DFT results

With HSEsol, we obtain for CaZn2AlSi [Imm2] (remark: without LO-TO splitting) a highest-frequency Γ mode without LO–TO splitting of 375 cm⁻¹.

With SevenNet-0 (machine-learned potential), we obtain for manganese(II) telluride (MnTe) [P4₂/mnm] (remark: not the ground state; without LO-TO splitting) a highest-frequency Γ mode without LO–TO splitting of 181 cm⁻¹. In the lab, MnTe (F-43m) shows a highest zone-centre phonon of 190 cm⁻¹ (film, 17 K, Raman scattering).